Simulation summary

Within PBE+U, Rb₅Mn₂FeO₆ (I4̄2d, no. 122) is found to have a largest atomic spin magnetic moment of 4.410 μ_B.
In the lab, SrTiO3 (Pm-3m) shows an electron mass of 1.5 mₑ (a cyclotron mass, at a low temperature, by quantum oscillations, on electron-doped single crystals). Within PW91, cubic SrTiO₃ is found to have an electron effective mass of 0.54 m_e.
WReS₄ (P6̄m2, no. 187) was studied in r2SCAN meta-GGA (remark: doubtful: it includes the strain energy of another functional's geometry), where its formation energy per atom equals -0.64 eV/atom.
Within r2SCAN meta-GGA, SrCuOTe (Cmcm, no. 63) (remark: doubtful: it includes the strain energy of another functional's geometry) is found to have a formation energy per atom of -1.23 eV/atom.
CoNiGe₂ (Pmc2₁, no. 26) was studied in AM05, where its density of electronic states g(E) within roughly 0.2 eV on either side of the Fermi level equals 0.335 states/eV per atom.
Within DFT (PBE), Fe₈Co₇Ni (P4/mmm, no. 123) ((001) plane strained biaxially by +2%, remaining dimensions unchanged) is found to have a largest atomic spin magnetic moment of 2.821 μ_B and a mean biaxial stress (tension positive) of 7.251 GPa.
Cd₂PbGeO₆ (R3, no. 146) was studied in PET-OMat-S (machine-learned potential), where its lowest Γ-point phonon frequency excluding acoustic modes (imaginary reported as negative) equals 98.05 cm^-1.
Within DFT-LDA, ordered Mg₀.₅Zn₀.₅O (P3m1, no. 156) is found to have an ε(0) of 7.2.
Hf₂TiC₃ (I4/mmm, no. 139) was studied in PET-OMat-S (machine-learned potential), where its elastic constant C44 equals 151.4 GPa.
Within DFT (PBE), Ga₈P₃NAs₄ (R3m, no. 160) (biaxially strained by -0.75% in the (0001) plane) (remark: doubtful: it includes the strain energy of another functional's geometry) is found to have a strain energy Es of 6.277 meV per atom.
Within DFT (PBE), rhombohedral Al₄C₃ (biaxially strained by -1.5% in the (0001) plane) is found to have a perpendicular strain ε⊥ along the (0001) normal of 0.452 %.
Bi₂RuFeO₆ (R3, no. 146) ((0001) plane strained biaxially by +3%, remaining dimensions unchanged) was studied in DFT (PBE), where its electronic DOS g(EF) equals 0.465 states/eV per atom, its spin polarization around the Fermi energy equals -99.99 % and its largest atomic spin magnetic moment equals 3.817 μ_B.
Within DFT (PBE), YSc₂In₂N₅ (Cm, no. 8) ((001) plane strained biaxially by -3%, remaining dimensions unchanged) is found to have an average nearest-neighbour interatomic distance of 2.246 angstrom, a min. N–1NN distance of 2.215 angstrom and a longest N–neighbour distance in the first coordination sphere of 2.462 angstrom.
TaCrCN (Pmm2) was studied in DFT (PBEsol), where its density of electronic states g(E) within roughly 0.2 eV on either side of the Fermi level equals 0.198 states/eV per atom and its mean Fermi velocity ⟨vF⟩ equals 3.166 10⁵ m/s.
Ru₂PdNiSi₈ (P2/m, no. 10) was studied in PET-OMat-S (machine-learned potential), where its lowest Γ-point phonon frequency excluding acoustic modes (imaginary reported as negative) equals 44.01 cm^-1.
An ultrathin sheet of ZrSn₂S₆ (biaxial in-plane strain ε = -1%) was studied in HSE06@PBE, where its ionization potential equals 7.19 eV.
V₆FePd (Pm3̄, no. 200) was studied in DFT (PBEsol), where its cell volume per atom equals 12.7 Å^3/atom.
In experiments on Sn (Fd-3m), the volume is 34.19 Å³/atom (diffraction). alpha-Sn (Fd-3m) was studied in DFT (PBEsol), where its cell volume per atom equals 35.0 Å^3/atom.
An ultrathin sheet of ZnSiTe₃ was studied in DFT (PBEsol), where its lowest Γ-point phonon frequency excluding acoustic modes (imaginary reported as negative) equals 23.73 cm^-1.
BaSrTi2O6 (Fm-3m) was studied in PET-OMAD-S (machine-learned potential) (remark: doubtful: the cells may differ in a second way, such as a distortion that only some of them made, so their differences needn't come from the stated change), where its total energy with respect to the Pmm2-ordered phase equals 7.104 meV per atom.
ordered W₀.₇₅Mo₀.₂₅Se₂ (P6̄m2, no. 187) was studied in GFN1-xTB (tight binding) (remark: doubtful: it relaxed to a cell whose proportions differ from the given one's by over 8%), where its cell volume per atom equals 19.0 Å^3/atom.
Within DFT (PBEsol), Au₂CdMnCl₆ (R3, no. 146) is found to have a cell volume per atom of 23.1 Å^3/atom.
Within PBE+D3(BJ), NbMo₂ReS₈ (P6̄m2, no. 187) is found to have a net spin moment of 0.03 μB per atom.
An ultrathin sheet of SnGeRhVTe₆ (biaxial in-plane strain ε = +2.4%) was studied in HSE06 hybrid DFT (remark: doubtful), where its ionization potential equals 5.50 eV.